{"formula": "AlIn2Ga2P3As2", "sg": "Cm", "xc": "PBE", "density ρ [g/cm³]": 4.414, "nearest-neighbor distance averaged over all atoms [Å]": 2.446, "a-axis lattice constant [Å]": 13.56, "unit-cell parameter b [Å]": 4.074, "c-axis length [Å]": 9.988, "lattice angle β of the conventional cell [deg]": 119.4}
{"formula": "MgZnTe2", "sg": "Pmn21", "case": "neutral Zn on the Te site (next to 3 Mg and 1 Zn), 32-atom cell, from the pure elements", "xc": "PBE", "E_f [eV]": 3.57}
{"formula": "SnPtSe4", "sg": "P-3m1", "case": "substitutional I on the Se site (next to 3 Sn), 1 in 16", "xc": "PBE+D3(BJ)", "a-axis lattice constant [Å]": 3.820, "c-axis length [Å]": 11.18, "⟨dNN⟩ (dopant site, 3-fold coordination) [Å]": 3.042, "relative change in mean atomic volume [%]": 4.488}
{"formula": "Y2ScInN4", "sg": "C2/m", "xc": "PBEsol", "electron band mass [m0]": 0.33}
{"formula": "YCuZnP2", "sg": "P3m1", "case": "neutral vacant Cu site, 30-atom cell, from the pure elements", "xc": "PBEsol", "E_f [eV]": 0.95}
{"formula": "M'-type dysprosium tantalate", "xc": "PBEsol", "remark": "not the ground state; doubtful: the cells may be in different spin or electronic states, so their differences needn't come from the stated change", "a-axis lattice constant [Å]": 5.112, "unit-cell parameter b [Å]": 5.437, "c-axis length [Å]": 5.287, "density ρ [g/cm³]": 9.276, "nearest-neighbor distance averaged over all atoms [Å]": 1.976, "lattice angle β of the conventional cell [deg]": 96.84, "measured": "a = 5.129 Å (300 K, synchrotron powder XRD, on the paper's own axes)"}
{"formula": "YScInN3", "sg": "P3m1", "case": "substitutional Hg on the In site, 1 in 4", "xc": "r²SCAN", "net spin magnetic moment per cell [μ_B]": 0.999, "largest local magnetic moment (spin contribution) [μ_B]": 0.102}
{"formula": "InGaP2", "sg": "Cm", "xc": "r²SCAN", "calculated band gap [eV]": 1.32, "measured": "InGaP2 (alloy, F-43m): band gap 1.9 eV (295 K)"}
{"formula": "In2Hf2O7", "sg": "C2/m", "xc": "PBEsol", "formation energy [eV per atom]": -2.58}
{"formula": "(001)-oriented V4GaS8 surface", "sg": "F-43m", "case": "4.8 Å film", "xc": "PBEsol", "ionization potential [eV]": 5.25}
{"formula": "Ca6SnGeO2", "sg": "Fm-3m", "xc": "r²SCANh", "calculated band gap [eV]": 0.54}
{"formula": "InGaSe2", "sg": "P63mc", "case": "atomically thin sheet, 1 layer", "xc": "HSE06@PBE", "calculated band gap [eV]": 2.35}